Calculations on alpha-quartz SiO2 (space group P3221, #154) with r2SCAN yield a theoretical Eg (direct) of 6.887 eV. Measurements on SiO2 (P42/mnm) find an optical gap of 8.75 eV (single crystal, 290 K, optical absorption threshold). With GW (G₀W₀@PBE), we obtain for Al3BP4 (space group Pmm2, #25) a theoretical band gap of 1.75 eV. Calculations on Bi2Sn2STe4 (space group P-3m1, #164) with rVV10 yield an average volume per atom of 33.2 A^3/atom. Calculations on ordered YSc0.5In0.5N2 (space group Cmmm, #65) (at 4 GPa) with PET-MAD-S 1.6+D3(BJ) (machine-learned potential) yield an average volume per atom of 13.0 A^3/atom. Calculations on NiNbHf (space group Ima2, #46) (on the lattice of TaNbNi) with r2SCAN yield a density of electronic states g(E) within roughly 0.2 eV on either side of the Fermi level of 0.908 states/eV per atom, a Drude plasma energy ħω_p averaged over directions of 3.682 eV and a direction-averaged ρλ of 12.11 10⁻¹⁶ Ω m². Calculations on GaAuV (space group P-62m, #189) (on the lattice of VIrGa) with PBEsol yield a density of electronic states g(E) within roughly 0.2 eV on either side of the Fermi level of 0.991 states/eV per atom, a spin polarization around the Fermi energy of 20.58 % and a largest atomic spin magnetic moment of 0.951 Bohr magnetons. With PBEsol, we obtain for Li2HgSiS3Te (space group Cm) an average volume per atom of 22.3 A^3/atom. Calculations on Ti4MoC5 (space group I4/m, #87) with r2SCAN yield an average volume per atom of 10.1 A^3/atom. With B3LYP, we obtain for InAl2NP2 (space group I-4m2) (+2.25% shear strain between [100] and [001]) a theoretical Eg (direct) of 1.548 eV. Calculations on Sn3Pd2 (space group P-3m1, #164) (on the lattice of Pd2Ga3) with SG4 yield a minimum optical phonon frequency ω_min at the Γ point (imaginary modes negative) of 114.1 1/cm. With N12, we obtain for ordered Cd0.6Hg0.4S0.2Te0.8 (space group R3m, #160) an average volume per atom of 32.9 A^3/atom. With PBEsol+DMFT, we obtain for Pd2Ta3 (space group I4/mmm, #139) (-1% biaxial strain in the (001) plane) a maximum long-time d-shell magnetic moment in the paramagnetic phase of 0.026 Bohr magnetons, a largest instantaneous d-shell moment m_inst of 0.802 Bohr magnetons and a quasiparticle mass renormalization of 1.008.